Simulation summary

formula  space group  case  functional  remark  result  measured
NiPt  P2/m  -  r2SCAN meta-GGA  the magnetic order is undecided  net moment 0.62 μB/atom  Ni0.5Pt0.5 (alloy, Fm-3m): saturation moment per atom = 0.22 μB (average moment per atom)
D022 VAl₃  -  (110) facet  r²SCAN+rVV10  -  work function 4.13 eV  -
CuZnSc₂GaO₆  No. 11  -  r2SCAN meta-GGA  -  energy of formation -2.59 eV/atom  -
ZnCoP₂S₆  No. 4  -  r²SCAN+rVV10  -  bulk modulus 37 GPa  -
Sn₂(AsO₄)(PO₄)(OH)₂·2H₂O  No. 2  -  r2SCAN meta-GGA  -  shear modulus 26 GPa; Young's modulus 66 GPa  -
GeSi₅C₆  No. 115  -  r²SCAN+rVV10  -  bulk modulus 223 GPa  -
Ti₈Ge₁₆O₄₇Se  No. 1  (110) facet  r2SCAN meta-GGA  -  surface energy 0.65 J/m2  -
Rh₇Au₅Be₁₀  No. 166  (0001) facet  RPBE  -  adsorption energy of H by RPBE -0.04 eV  -
Cu3Ga5As2Te6  I-43m  (211) surface  r²SCAN+rVV10  may be polar  surface energy 0.74 J/m2  -
Cs₂Ge₂SiO₇  No. 9  (010) facet  r²SCAN+rVV10  -  ionization energy 4.11 eV  -
LiBaTeF  No. 129  -  r²SCAN+rVV10  -  electrons' distance to the next band at their edge 0.50 eV; holes' least distance to the next band, among the states near their edge 0.00 eV; hole mass in the lightest direction 0.59 mₑ; hole mass in the heaviest direction 46.38 mₑ; distance from the holes' edge to the other spin's 0.00 eV; holes' distance to the next band at their edge 0.00 eV  -
NiRu  No. 59  -  r2SCAN meta-GGA  -  bulk modulus 263 GPa  -
Ta₆NiRh  No. 200  (211) facet, no spin  r2SCAN meta-GGA  -  surface energy 2.81 J/m2  -
Pd₂Cu₈AgAu₁₃  No. 65  -  r2SCAN meta-GGA  -  volume 15.3 Å³/atom  -
CsCl-type MgAu  -  (211) facet  r2SCAN meta-GGA  -  work function 3.95 eV  -
HfZr₃Fe₄Ge₂Si₂  No. 25  (011) facet  r2SCAN meta-GGA  -  surface energy 2.07 J/m2  -
RaHfN2  Pbca  -  a fit to the RPA's screening (on r²SCAN's bands)  -  inverse range of the screening 1.31 Å⁻¹  -
SbB₃O₆  No. 19  -  r²SCAN+rVV10  -  shear modulus 15 GPa; Young's modulus 35 GPa  -
ZnSc₃InGa₄TiO₁₅  No. 12  -  r2SCAN meta-GGA  -  bulk modulus 156 GPa  -
MgAlBO₄  No. 4  -  r2SCAN meta-GGA  -  density 3.48 g/cm³; cohesive energy 6.26 eV/atom  MgAlBO4 (sinhalite, Pnma): density = 3.48 g/cm³ (single crystal, natural gem, some iron)
Li₄Ir₇As₆  No. 229  -  r2SCAN meta-GGA  -  net moment 0.00 μB/atom  -
CaHg₂Cd₂O₄(OH)F  No. 12  (001) facet  r²SCAN+rVV10  -  semilocal ionisation energy 6.73 eV; semilocal electron affinity 5.29 eV  -
Zr₃Au₄Sn₄  No. 215  (110) facet  r2SCAN meta-GGA  -  work function 4.04 eV  -
Sc2CoIn  Fm-3m  -  r2SCAN meta-GGA  -  volume 19.4 Å³/atom  -